Formula; Symmetry; System; Functional; Remark; Result; experiment
cubic ScCu4Au; F-43m; -; DFT-PBEsol; -; volume 13.5 Å³/atom; -
antiperovskite Ba3SnO; -; -; PBE0; -; calculated band gap 0.52 eV; -
tetragonal SrAl4; I4/mmm; -; DFT-PBEsol; -; "elastic stiffness c44 18.27 GPa; Hill-averaged Poisson ratio 0.321; polycrystalline P-wave velocity 5.457 km s⁻¹; polycrystalline transverse sound velocity 2.803 km s⁻¹; θ_D^el 334.7 K"; -
monoclinic GaAl5P5As; Cm; +2% (001) biaxial strain; DFT-PBEsol; -; "E_strained − E_unstrained 8.847 meV/atom; ⟨σ_∥⟩ (tension positive) 3.343 GPa"; -
orthorhombic perovskite LaScO3; -; -1.2% [010] uniaxial strain; DD-RSH-CAM; -; calculated band gap 7.32 eV; unstrained LaScO3 (Pnma): band gap 6.0 eV (onset of optical conductivity)
InScO3; Imma; -; DFT-HSE06; -; calculated band gap 2.99 eV; -
ZnBe4S2Se3; Imm2; -; DFT-r2SCAN; doubtful; directionally averaged hole effective mass (harmonic mean) 0.503 m_0; -
rhombohedral Mg2CdSn2Te5; R3m; at the lattice parameters of Mg2CdZn2Te5; DFT-HSE06; -; calculated band gap 0.44 eV; -
rhombohedral Ir2NiPt2; R-3m; -; DFT-PBEsol; -; magnetization M 0.10 μ_B/atom; -
monoclinic SrMgTi2SnO8; Cm; -; rigid-ion Morse (force field); -; lowest optical phonon frequency at Γ (imaginary shown as negative) 123.1 cm^-1; -
MoRh; P21/m; -; DFT-PBEsol; doubtful: it relaxed to a cell whose proportions differ from the given one's by over 8%; "electron-phonon coupling constant λ 0.494; electronic mean free path ℓ at 300 K 6.762 nm"; -
orthorhombic Cs4CuAu2Ag; Pmm2; -; DFT-r2SCAN; -; formation energy from the elements -0.10 eV/atom; -
trigonal Cs3ClBr2; P-3m1; -; DFT-PBEsol; without LO-TO splitting; highest phonon wavenumber at q = 0 (without LO–TO splitting) 124 cm^-1; -
Pt2Si2S5O; Cm; -; rVV10; -; volume 20.0 Å³/atom; -
trigonal GePb2Te3; P-3m1; 2 GPa; DFT-HSE06; -; "unit cell dimension a 4.399 Å; lattice constant c 10.91 Å; ρ 7.898 g/cc; average nearest-neighbor distance ⟨d_NN⟩ 3.089 Å; shortest bond length from Pb to its first coordination sphere 3.189 Å; largest Pb–ligand distance in the first coordination shell 3.202 Å"; -
monoclinic InGaAl2As2Sb2; P2; -; DFT-r2SCAN; -; volume 27.3 Å³/atom; -
hexagonal Nb4B2SnGe; P-6m2; -; DFT-HSE06; -; formation energy from the elements -0.59 eV/atom; -
tetragonal Y4AgZn; P4/mmm; -; DFT-r2SCAN; -; "unit cell dimension a 3.578 Å; lattice constant c 12.67 Å; ρ 5.417 g/cc; average nearest-neighbor distance ⟨d_NN⟩ 3.095 Å"; -
hexagonal Hf2ZnN; P6_3/mmc; -; vdW-DF-cx; -; volume 15.3 Å³/atom; -
Sr2TiPbO6; Fm-3m; -; DFT-HSE06; doubtful: it includes the strain energy of another functional's geometry; formation energy from the elements -2.43 eV/atom; -
hexagonal LaGaO3; P6_3/mmc; -; DFT-PBEsol; without LO-TO splitting; highest phonon wavenumber at q = 0 (without LO–TO splitting) 736 cm^-1; -
orthorhombic ScLiGaAl; Pmmm; -; MS-PBEl; doubtful: it includes the strain energy of another functional's geometry; formation energy from the elements -0.39 eV/atom; -
tetragonal TaWGeSi3; P4mm; -; DFT (LDA); -; calculated band gap 0.00 eV; -
orthorhombic YLuO3; Pnma; +1.5% (001) biaxial strain; DFT-r2SCAN; -; volume 13.7 Å³/atom; -
tetragonal NiPdIn4; P4/mmm; -; DFT-r2SCAN; -; "ρ 8.359 g/cc; average nearest-neighbor distance ⟨d_NN⟩ 2.696 Å; unit cell dimension a 4.422 Å; lattice constant c 6.343 Å; mean distance d_avg of the 8 nearest atoms from the Pd site 2.760 Å"; -
rhombohedral TaO; R-3m; 4 GPa; PBEsol+SOC; -; "density of states N(E) averaged over approximately E_F ± 0.2 eV 0.427 states/eV per atom; Fermi velocity averaged over the Fermi surface 7.511 10⁵ m/s"; -
orthorhombic BaNbB4; Cmmm; -; PET-MAD-S 1.6 (machine-learned potential); -; volume 11.8 Å³/atom; -
W3MoS3Se5; P3m1; at 3 GPa; HSE06+D3(BJ); without LO-TO splitting; highest phonon wavenumber at q = 0 (without LO–TO splitting) 453 cm^-1; -
BaMnCoP2; I-4m2; -; DFT-HSE06; without LO-TO splitting; highest phonon wavenumber at q = 0 (without LO–TO splitting) 443 cm^-1; -
Mn2Co3Al; Cmmm; -; rev-vdW-DF2; -; "density of states N(E) averaged over approximately E_F ± 0.2 eV 0.477 states/eV per atom; degree of spin polarisation around E_F 84.35 %; largest local magnetic moment (spin contribution) 2.673 μB"; -
LiRuBi2O6; R3; -; DFT-HSE06; not the ground state; largest local magnetic moment (spin contribution) 1.744 μB; -
orthorhombic Sc4OSe3; Cmmm; -; MACE-MPA-0 (machine-learned potential); -; compression modulus 80 GPa; -